crystal  space group  theory  result  expt.
Na2Ni2Pd3S6  No. 71  HSE06 hybrid DFT  computed least direct gap 1.37 eV  -
Rb2W3Mo3Te6  P-6  HSE06 hybrid DFT  computed least direct gap 0.65 eV  -
KNa4BiO5  No. 12  HSE06 hybrid DFT  computed least direct gap 2.53 eV  -
CsAgNiF6  No. 22  r2SCAN+U  computed least direct gap 0.66 eV  -
Cs2Pd3Se5  No. 8  HSEsol  computed least direct gap 1.84 eV; density 5.28 g/cm³; energy above competing phases 79 meV/atom  -
Ba2MgTeO6  No. 225  HSEsol  computed least direct gap 4.29 eV; density 6.66 g/cm³; energy above competing phases -93 meV/atom  -
CsMgSb  No. 194  HSE06 hybrid DFT  computed least direct gap 1.46 eV  -
Ba2MgMoO6  No. 225  HSE06 hybrid DFT  computed least direct gap 3.51 eV  band gap = 2.7 eV (powder, diffuse reflectance)